With PBEsol, we obtain for intermetallic PtNi<sub>4</sub>Al<sub>5</sub> (P4/mmm) a density of states within about 0.2 eV of the Fermi energy of 0.408 states/eV per atom, a Voigt–Reuss–Hill shear modulus of 58.66 GPa, a polycrystalline Young's modulus (Hill) of 158.6 GPa, a C11 of 200.9 GPa, a C12 of 164.5 GPa and a C13 of 163.8 GPa. Experiment gives PtNi4Al5 (alloy, Pm-3m) a Young's modulus of 184 GPa (scanning acoustic microscopy and depth-sensing indentation).
Calculations on VReS3Se (P3m1, No. 156) with LDA (VWN) yield a density of states within about 0.2 eV of the Fermi energy of 0.887 states/eV per atom.
With TASK, we obtain for quaternary Heusler VFeCoSi (keeping the VFeCoGa lattice) (remark: doubtful) a density of states within about 0.2 eV of the Fermi energy of 0.464 states/eV per atom, an average band velocity magnitude at E<sub>F</sub> of 2.543 10⁵ m/s, a spin polarization near E<sub>F</sub> of 7.47 % and a largest atomic spin magnetic moment of 1.808 μ_B.
With r2SCAN, we obtain for tricopper silicide (Cu<sub>3</sub>Si) (Pm-3m) a density of states within about 0.2 eV of the Fermi energy of 0.271 states/eV per atom, an average band velocity magnitude at E<sub>F</sub> of 10.17 10⁵ m/s, a Drude plasma energy ħω_p averaged over directions of 8.237 eV, a ρ × λ (directional average) of 7.850 10⁻¹⁶ Ω m² and a relative energy vs. the I4/mmm polymorph of 4.25 meV/atom.
With PBEsol, we obtain for intermetallic TiCu<sub>5</sub> (Cmmm) (keeping the TiPt<sub>5</sub> lattice) a density of states within about 0.2 eV of the Fermi energy of 0.890 states/eV per atom.
With r2SCAN, we obtain for titanium monotelluride (TiTe) (P-6m2) a density of states within about 0.2 eV of the Fermi energy of 0.306 states/eV per atom and an average band velocity magnitude at E<sub>F</sub> of 2.066 10⁵ m/s.
Calculations on YCoF<sub>6</sub> (yttrium cobalt fluoride) (R-3) with PBEsol yield a density of states within about 0.2 eV of the Fermi energy of 0.874 states/eV per atom, a spin polarization near E<sub>F</sub> of -100 %, a Voigt–Reuss–Hill shear modulus of 16.11 GPa, a polycrystalline Young's modulus (Hill) of 26.94 GPa, a C11 of 29.42 GPa and a C12 of -21.19 GPa.
With r2SCAN, we obtain for SrGaN (strontium gallium nitride) (P4/nmm) (-3% [100] uniaxial strain, lateral dimensions fixed) a density of states within about 0.2 eV of the Fermi energy of 0.168 states/eV per atom, a strain energy of 5.790 meV/atom and a tension-positive uniaxial stress of -3.430 GPa.
Calculations on CuZnSb (copper zinc antimonide) (Cmcm) with HSE06 (remark: doubtful) yield a density of states within about 0.2 eV of the Fermi energy of 0.277 states/eV per atom.
With r²SCAN+SOC, we obtain for TaMoS<sub>3</sub>Te (P3m1) (biaxial ε<sub>∥</sub> = +1%, (0001) plane) (remark: doubtful: a missing or small moment may come from starting with too little spin, or none) a density of states within about 0.2 eV of the Fermi energy of 0.514 states/eV per atom and a largest atomic spin magnetic moment of 0.025 μ_B.
With HSE06, we obtain for Y<sub>2</sub>Pt<sub>3</sub>PdSi<sub>2</sub> (yttrium platinum palladium silicide) (P3m1) a density of states within about 0.2 eV of the Fermi energy of 0.343 states/eV per atom.
Calculations on Y<sub>2</sub>LuAlO (yttrium lutetium aluminum oxide) (P4/mmm) (at p = 15 GPa) with r²SCAN+rVV10 yield a density of states within about 0.2 eV of the Fermi energy of 0.472 states/eV per atom.